Experimentally, NiO (Fm-3m) has a volume of 9.11 Å³/atom (diffraction).
Q: What does rigid-ion Morse (force field) give for NiO (Fm-3m, no. 225) (remark: not the ground state)?
A: The volume is 9.2 Å³/atom.

Task: estimate the r²SCAN result for ordered Mg₀.₅Zn₀.₅Se (R3m, no. 160).
Answer: volume 24.5 Å³/atom